KEuPdO3 (C2/m): calculated and measured properties

Volume. Calculations give 14.96 Å³/atom with PBEsol, 15.22 Å³/atom with r²SCAN and 15.99 Å³/atom with SevenNet-0 (machine-learned potential). Measurements give 15.13 Å³/atom (294 K, diffraction).